Computed values

[SCAN] Mg3ZnO4 [Pm-3m]: volume = 9.3 Å³/atom
[HSE06@PBE] BaH2 [Pnma], +2.4% uniaxial strain along [100], other dimensions held: computed smallest direct gap = 4.430 eV
[DFT (PBEsol)] Au5Pd3Sn8 [P-3m1]: volume = 21.3 Å³/atom
[DFT (PBE)] marcasite FeTe2 [Pnnm, orthorhombic], ε_[010] = -2%, uniaxial (remark: without LO-TO splitting): highest zone-center phonon frequency = 272 cm-1
[DFT (PBE)] LiMnO2 [P2/c, monoclinic]: volume = 9.4 Å³/atom; vs experiment: LiMnO2 (Pmmn): volume 9.26 Å³/atom (diffraction)
[PET-OMAD-S (machine-learned potential)] Al2PAs [P-4m2] (remark: without LO-TO splitting): highest zone-center phonon frequency = 409 cm-1
[DFT (PBEsol)] WTiSi2 [Pm, monoclinic], ε_[100] = -0.8%, uniaxial: volume = 14.2 Å³/atom
[HSE06@PBE] ordered W0.75Mo0.25Te2 [Pmm2, orthorhombic], +3% isotropic strain within the (010) plane: computed band gap = 0.95 eV
[revPBE] half-Heusler MnPdSb [F-43m]: net magnetic moment = 1.37 μB/atom; vs experiment: saturation moment per atom 1.32 μB (C1b)
[MACE-MPA-0 (machine-learned potential)] CuZnCr4O8 [I-4m2, tetragonal] (remark: doubtful): lowest optical phonon at the zone centre (negative if imaginary) = 116.0 cm⁻¹
[SevenNet-0+D3(BJ) (machine-learned potential)] Mg2SnSiO6 [R3, rhombohedral]: shear modulus (Hill average) = 83.85 GPa, Young's modulus (Hill average) = 215.1 GPa, elastic constant C11 = 333.5 GPa, elastic constant C12 = 143.8 GPa, elastic constant C13 = 81.45 GPa, elastic constant C33 = 240.3 GPa
[BLYP] FeMn2SnO6 [R3, rhombohedral] (remark: not the ground state): net magnetic moment = 1.19 μB/atom